First-principles data

GGA-PBEsol run on ordered Cs1.5K0.5PtH2 (space group P-4m2) finished: atomic volume = 27.7 Å3/atom
GGA-PBEsol run on Fe5NiGa2 (space group I4/mmm) finished: magnetization M = 1.46 Bohr magnetons per atom
PET-OMat-S (machine-learned potential) run on Ta2WNb2 (space group I4mm) finished: Hill-averaged shear modulus GH = 30.32 GPa, aggregate Young's modulus Y (VRH) = 86.50 GPa, c11 = 264.6 GPa, c12 = 165.5 GPa, c13 = 161.0 GPa, c33 = 257.6 GPa
GGA-PBEsol run on ZrHfAg (space group P4/nmm) finished: formation energy per atom = -0.05 eV per atom
r²SCAN+D3(BJ)-ATM run on Fr5CuO2Te (space group P4/mmm), (110)-plane biaxial strain: -1% finished: E(ε) − E(0) = 0.802 meV per atom, half-trace of the in-plane stress tensor (compression negative) = -0.330 GPa
rev-vdW-DF2 run on γ-indium monoselenide (space group R3m), (0001)-plane biaxial strain: +2.4% (remark: without LO-TO splitting) finished: ω_max(Γ) = 208 cm^-1; vs measured: unstrained InSe (gamma (layered), R3m): highest zone-centre phonon 227 cm⁻¹ (Raman)
SevenNet-0 (machine-learned potential) run on BeCu2SnSe2S2 (space group C2) finished: atomic volume = 20.3 Å3/atom
PBEsol+DMFT run on Ti3AuN (space group Pm-3m), (001)-plane biaxial strain: +1% finished: largest long-lived d-shell local moment in the paramagnetic state = 0.288 Bohr magnetons, highest instantaneous on-site magnetic moment of the d electrons = 1.604 Bohr magnetons, mass enhancement m*/m = 1.350
HISS run on Ba2N2Br (space group C2/c), -1.6% uniaxial deformation along [100] finished: electronic density of states near the Fermi level (within about 0.2 eV) = 0.149 states/eV per atom, E(ε) − E(0) = 1.004 meV per atom, σ_uniaxial (tensile > 0) = -0.832 GPa
SevenNet-0 (machine-learned potential) run on YAl2ScO6 (space group P1) finished: atomic volume = 11.5 Å3/atom
GGA-PBEsol run on ZnFeSb (space group P4/nmm) finished: atomic volume = 16.0 Å3/atom
GGA-PBEsol run on vanadium diboride (VB2) (space group R-3m), -1.6% uniaxial deformation along [0001] finished: lowest q = 0 optical phonon frequency ν_opt (minus sign if imaginary) = 298.7 cm^-1
HLE17 run on ordered Ge0.25Si0.75 (space group Cmcm), (001)-plane biaxial strain: -1.5% finished: calculated electronic band gap = 1.22 eV
HSE06+D3 run on LaBrI2 (space group Cmcm), -1.5% biaxial strain in the (010) plane finished: atomic volume = 37.4 Å3/atom
PET-MAD-S 1.6+D3(BJ) (machine-learned potential) run on SnS2 (space group R-3m), +1.6% biaxial strain in the (0001) plane finished: lowest q = 0 optical phonon frequency ν_opt (minus sign if imaginary) = 25.24 cm^-1
DFT-LDA run on PdAg3 (space group Pm-3m) finished: atomic volume = 15.5 Å3/atom